Simulation summary

| crystal | space group | case | measured | theory | remark | result |
|---|---|---|---|---|---|---|
| Mg2GeZnO4 | R3m | - | - | SevenNet-l3i5 (machine-learned potential) | - | lowest optical phonon at the zone centre (negative if imaginary) -98.28 cm⁻¹ |
| tetragonal La₂CoIn₅Ga₅ | I-4m2 | under biaxial strain of +1% in the (100) plane | - | PBE | - | density of states within about 0.4 eV of the Fermi level 0.402 states/eV per atom; energy relative to the unstrained cell 1.133 meV/atom; mean in-plane stress, positive in tension 0.729 GPa |
| hexagonal K₅AgS₃ | P-62m | +1.5% biaxial strain parallel to (0001), zero out-of-plane strain | - | PBE | doubtful | hole mass (harmonic mean over directions) 4.751 m_e |
| cubic Au | Fm-3m | - | bulk modulus 167 GPa (fcc, commercial purity) | optB88-vdW | - | bulk modulus 144 GPa |
| trigonal Ag₂CuBr₃ | P-3m1 | - | - | PBE+D3(BJ) | - | energy of formation -0.4 eV per atom |
| rhombohedral Mg₂SSe | R3m | - | - | MACE-MPA-0 (machine-learned potential) | - | volume 25 Å³ per atom |
| hexagonal NiBN₂ | P-6m2 | - | - | rVV10 | - | density of states at the Fermi level 0.404 states/eV per atom |
| tetragonal NaLi₂CuO₂ | I4mm | - | - | PBEsol | - | lattice constant a 3.616 Å; lattice constant c 10.62 Å; density 3.166 g/cm³; mean distance to the nearest neighbour 1.930 Å; shortest distance from Cu to its first shell of neighbours 1.787 Å; longest distance from Cu to its first shell of neighbours 1.816 Å |
| rock-salt GaAs | Fm-3m | - | GaAs (F-43m): volume 22.59 Å³/atom (diffraction) | PBEsol | - | volume 19 Å³ per atom |
| hexagonal BiPd | P6₃/mmc | uniaxially strained by +1.6% along [1-100] | unstrained BiPd (P63/mmc): volume 22.04 Å³/atom (diffraction) | PBEsol | - | volume 22 Å³ per atom |
| monoclinic TaWMoSi₆ | Cm | - | - | SevenNet-0 (machine-learned potential) | - | lowest optical phonon at the zone centre (negative if imaginary) 82.17 cm⁻¹ |
| trigonal Ru₂Co₃AgAl₆ | P-3m1 | - | - | revPBE | - | net moment 0.1 μB per atom |
| hollandite-type KIr₄O₈ | I4/m | under biaxial strain of -2% in the (001) plane | unstrained KIr4O8 (I4/m): volume 12.23 Å³/atom (110 K, diffraction) | PET-OMAD-S (machine-learned potential) | - | volume 12 Å³ per atom |
| trigonal TaMoSe₄ | P-3m1 | under biaxial strain of +1.5% in the (0001) plane | - | PBE+D3(BJ) | - | strain normal to the (0001) plane -0.509 % |
| monoclinic BaPbZr₂O₆ | Cm | - | - | mBJ | - | mean electron mass 0.78 electron masses |
| TaWMoN3 | R3 | - | - | r²SCAN | - | volume 10 Å³ per atom |
| tetragonal Zn₂SnO₄ | I-42d | - | - | LDA | doubtful: it includes the strain energy of another functional's geometry | energy of formation -1.7 eV per atom |
| trigonal Sn₃SiS₈ | P-3m1 | - | - | LDA (VWN) | - | calculated band gap 0.8 eV |
| orthorhombic Sr₂ZrTiO₆ | Amm2 | - | - | SevenNet-l3i5+D3(BJ) (machine-learned potential) | - | volume 14 Å³ per atom |
| tetragonal ScInN₂ | P4/mmm | - | - | r²SCAN | - | energy of formation -1.0 eV per atom |
| antifluorite Li₂Te | Fm-3m | - | - | PBEsol | - | calculated smallest direct gap 3.015 eV |
| cubic Mg₄SnSiO₈ | F-43m | under biaxial strain of +3% in the (001) plane | - | rigid-ion Morse (force field) | - | energy relative to the unstrained cell 9.684 meV/atom; mean in-plane stress, positive in tension 4.579 GPa |
| CdHgCa2S4 | P3m1 | - | - | PBEsol | - | calculated band gap 0.8 eV |
| trigonal Ti₂Sn₂S₇Se | P3m1 | uniaxially strained by +2.4% along [1-100] | - | PBE+D3(BJ) | doubtful: the gap is so narrow that the bands may be crossed or inverted | calculated smallest direct gap 0.102 eV |
| cubic Ta₃NbC₄ | Pm-3m | under biaxial strain of +2.4% in the (001) plane | - | PBEsol | doubtful: it includes the strain energy of another functional's geometry | energy relative to the unstrained cell 43.87 meV/atom |
| cubic B₄SbP₃ | P-43m | - | - | GFN1-xTB (tight binding) | - | hole mass (harmonic mean over directions) 0.200 m_e |
| monoclinic In₃Ga₃As₅Sb | Cm | +2.25% strain along [010], no Poisson relaxation | - | PBE | - | energy relative to the unstrained cell 3.638 meV/atom; uniaxial stress, positive in tension 2.006 GPa |
| Ba2SrO3 | P-3m1 | at 2 GPa | - | GW (G₀W₀@PBE) | - | calculated band gap 3.7 eV |
| hexagonal TiMoN₂ | P-6m2 | lattice parameters set to HfMoN₂ values | - | PBE | - | resistivity times mean free path, ρλ (in the basal plane) 9.528 10⁻¹⁶ Ω m²; resistivity times mean free path, ρλ (along c) 12.49 10⁻¹⁶ Ω m² |
| GaSe | P-6m2 | - | C11 105 GPa (ε, single crystal, Brillouin scattering), C12 32.5 GPa (Brillouin scattering by Chiang et al.), C13 12.2 GPa (Brillouin scattering) | PBE+D3(BJ) | - | shear modulus (Hill average) 19.47 GPa; Young's modulus (Hill average) 48.27 GPa; elastic constant C11 92.43 GPa; elastic constant C12 25.01 GPa; elastic constant C13 11.32 GPa |
| trigonal Ga₃AlN₄ | P3m1 | uniaxially strained by -1.6% along [0001] | - | PBEsol+D3 | - | hole mass (harmonic mean over directions) 0.489 m_e; energy relative to the unstrained cell 3.008 meV/atom; uniaxial stress, positive in tension -5.525 GPa |
| trigonal Ti₃CN₂ | P-3m1 | under biaxial strain of +1.6% in the (0001) plane | - | MACE-MPA-0 (machine-learned potential) | - | volume 10 Å³ per atom |